PBEsol predicts that Hg2Cd4Se4TeS (space group Cm) has a volume of 28.7 Å³ per atom. PBEsol+D3 predicts that KLiSnS2 (space group C2/m) has a volume of 24.5 Å³ per atom. r²SCAN gives TeO3 (space group R-3c) (-3% biaxial strain in the (0001) plane) (remark: doubtful: two programs disagree under PBEsol) a volume of 11.0 Å³ per atom. In experiments on unstrained TeO3 (R-3c), the volume is 11.35 Å³/atom (diffraction). PET-OMat-S (machine-learned potential) gives PtK2S2 (space group Immm) (+2% biaxial strain in the (010) plane) a volume of 25.7 Å³ per atom. As measured, unstrained PtK2S2 (Immm) has a volume of 23.82 Å³/atom (diffraction).